Simulation summary

- M'-YTaO4, -1.2% (001) biaxial strain: DFT-PBEsol volume 12 Å³ per atom; vs experimental value: unstrained YTaO4 (P2/c): volume = 12.22 Å³/atom (diffraction)